{"compound": "r-boron nitride", "system": "at 6 gigapascals", "method": "rVV10", "computed band gap [eV]": 3.9, "experimental value": "BN (3-layer polytype, R3m) at ambient pressure: optical gap 5.95 eV (8 K, micro-photoluminescence)"}
{"compound": "PdSn3", "space_group": "Cmce, orthorhombic", "system": "ε_biax = -1% in the (001) plane", "method": "SevenNet-0 (machine-learned potential)", "mean atomic volume [Å³/atom]": 24, "experimental value": "unstrained PdSn3 (Cmce): volume 22.45 Å³/atom (diffraction)"}
{"compound": "AgSnTlS3", "space_group": "Cmcm", "system": "-1.6% biaxial strain in the (001) plane", "method": "MS2", "computed band gap [eV]": 0.5}
{"compound": "Ga2Se2Te", "space_group": "I4_1md, tetragonal", "system": "ε_biax = +1% in the (100) plane", "method": "r2SCAN meta-GGA", "remark": "doubtful", "electron band mass [m₀]": 0.42}
{"compound": "ruthenium disulfide", "space_group": "Pnnm, orthorhombic", "method": "DFT (PBEsol)", "remark": "doubtful", "harmonic mean of the directional hole effective masses [m₀]": 0.698}
{"compound": "K3NaAg2SbBi", "space_group": "Pm", "system": "Pm order with 48% unlike pairs", "method": "DFT (PBEsol)", "mean atomic volume [Å³/atom]": 32}
{"compound": "GdScO3", "space_group": "P63/mmc", "method": "mTASK", "remark": "doubtful", "harmonic mean of the directional hole effective masses [m₀]": 1.536}
{"compound": "Au3Cu2", "space_group": "P-3m1, trigonal", "method": "MS2", "computed band gap [eV]": 0.0}
{"compound": "Cd2Hf7O16", "space_group": "R-3, rhombohedral", "method": "DFT (PBEsol)", "electron band mass [m₀]": 0.49}
{"compound": "Ti5Al4", "space_group": "P6_3/mcm, hexagonal", "method": "PET-OMat-S (machine-learned potential)", "formation energy from the elements [eV per atom]": -0.3}
{"compound": "Zr2GeAs3", "space_group": "P-4m2", "method": "SG4", "average DOS within approximately ±0.2 eV of the Fermi level [states/eV per atom]": 0.321}
{"compound": "Mn3Fe2Pt", "space_group": "P3m1, trigonal", "method": "r2SCAN meta-GGA", "remark": "not the ground state", "average DOS within approximately ±0.2 eV of the Fermi level [states/eV per atom]": 0.854, "spin polarization near the Fermi level [%]": -61.04, "G_VRH [GPa]": 41.35, "VRH-averaged elastic modulus E [GPa]": 109.7, "c11 [GPa]": 207.7, "c12 [GPa]": 59.69}
{"compound": "TlFeSe2", "space_group": "C2/m, monoclinic", "system": "-2% strain applied along the [010] axis", "method": "DFT (PBEsol)", "remark": "not the ground state; doubtful", "computed band gap [eV]": 0.0, "experimental value": "unstrained TlFeSe2 (C2/m): band gap 0.68 eV (electrical conductivity vs temperature)"}
{"compound": "C40 chromium disilicide", "space_group": "P6_222, hexagonal", "system": "+2% axial strain along [11-20] at fixed cross-section", "method": "SCAN+rVV10", "computed band gap [eV]": 0.6, "experimental value": "unstrained CrSi2 (C40, P6222): band gap 0.35 eV (single crystal)"}
{"compound": "ordered Fe2Ga0.5Al0.5N", "space_group": "P-6m2, hexagonal", "method": "PET-OMat-S (machine-learned potential)", "remark": "without LO-TO splitting", "ω_max(Γ) [cm-1]": 504}
{"compound": "KTcBr6", "space_group": "R-3, rhombohedral", "method": "r2SCAN meta-GGA", "computed band gap [eV]": 0.0}
{"compound": "KAc2OsSe6", "space_group": "Fm-3m, cubic", "method": "r²SCAN+SOC", "computed band gap [eV]": 0.0}
{"compound": "PbHgSe2", "space_group": "I-42d, tetragonal", "method": "r2SCAN meta-GGA", "computed direct gap E_g,dir [eV]": 1.613}
{"compound": "ordered Hf2Te0.5S0.5", "space_group": "Amm2, orthorhombic", "method": "PET-OMAD-S (machine-learned potential)", "mean atomic volume [Å³/atom]": 21}
{"compound": "Cs2ZnSi", "space_group": "Cmcm, orthorhombic", "method": "SCAN", "remark": "doubtful: it includes the strain energy of another functional's geometry", "formation energy from the elements [eV per atom]": -0.1}
{"compound": "MgCuInTe3", "space_group": "Cm, monoclinic", "method": "DFT (PBEsol)", "S-wave velocity of the polycrystalline material [km/s]": 1.773, "elastic Debye temperature θ_D [K]": 188.9}
{"compound": "cuprous ferrite", "space_group": "C2/m, monoclinic", "system": "ε_biax = +2.4% in the (001) plane", "method": "DFT (PBEsol)", "mean atomic volume [Å³/atom]": 11, "experimental value": "unstrained CuFeO2 (R-3m): volume 11.41 Å³/atom (diffraction)"}
{"compound": "ordered Cd0.25Zn0.75S0.5Se0.5", "space_group": "Pmm2, orthorhombic", "method": "HSE06 hybrid DFT", "computed direct gap E_g,dir [eV]": 2.228, "G_VRH [GPa]": 26.89, "VRH-averaged elastic modulus E [GPa]": 70.82, "ν (Hill average)": 0.317, "longitudinal acoustic velocity (polycrystalline average) [km/s]": 4.560, "S-wave velocity of the polycrystalline material [km/s]": 2.361}
{"compound": "ScAsTe", "space_group": "P4/nmm, tetragonal", "method": "r²SCAN+SOC", "formation energy from the elements [eV per atom]": -1.1}
{"compound": "Sn8Ge3Pb5", "space_group": "Pm", "method": "PET-OMAD-S (machine-learned potential)", "formation energy from the elements [eV per atom]": 0.1}
{"compound": "Mo5Ni6Al", "space_group": "Immm, orthorhombic", "system": "keeping the Fe5Ni6Al lattice", "method": "DFT (PBEsol)", "average nearest-neighbor distance [angstrom]": 2.441, "average distance from the Mo site to its 12 nearest neighbors [angstrom]": 2.494}
{"compound": "YCo3Ni2", "space_group": "P6/mmm, hexagonal", "system": "↑↑↓", "method": "SOGGA", "average DOS within approximately ±0.2 eV of the Fermi level [states/eV per atom]": 1.726, "max. atomic spin moment m_s [μB]": 0.340, "energy relative to the state initialized with parallel spins [meV per Co atom]": 90.64}
{"compound": "WRu4", "space_group": "I4/m, tetragonal", "method": "HSE06 hybrid DFT", "c33 [GPa]": 490.0, "c44 [GPa]": 230.2, "ν (Hill average)": 0.284, "longitudinal acoustic velocity (polycrystalline average) [km/s]": 6.393, "S-wave velocity of the polycrystalline material [km/s]": 3.509, "elastic Debye temperature θ_D [K]": 485.5}
{"compound": "Sc2Se2Te", "space_group": "Immm, orthorhombic", "system": "ε_biax = -0.5% in the (001) plane", "method": "DFT (PBEsol)", "harmonic mean of the directional hole effective masses [m₀]": 0.208, "strain-induced change in total energy [meV/atom]": 0.505, "⟨σ_∥⟩ (tension positive) [GPa]": -0.632}
{"compound": "SrEuPd4Sn4", "space_group": "P4mm, tetragonal", "method": "DFT (PBEsol)", "net magnetization [μB per atom]": 0.7}
{"compound": "NpAlGa", "space_group": "P6/mmm", "system": "+1.2% biaxial strain in the (0001) plane", "method": "TM", "remark": "doubtful", "average DOS within approximately ±0.4 eV of the Fermi level [states/eV per atom]": 1.285, "spin polarization near the Fermi level [%]": 16.64, "max. atomic spin moment m_s [μB]": 3.808}
{"compound": "Mn3Au11", "space_group": "C2/m, monoclinic", "method": "DFT (PBEsol)", "unit-cell parameter a [angstrom]": 9.104, "b-axis length [angstrom]": 3.950, "unit cell dimension c [angstrom]": 12.85, "density [g/cm^3]": 16.92, "average nearest-neighbor distance [angstrom]": 2.810, "lattice angle β of the conventional cell [degrees]": 97.81}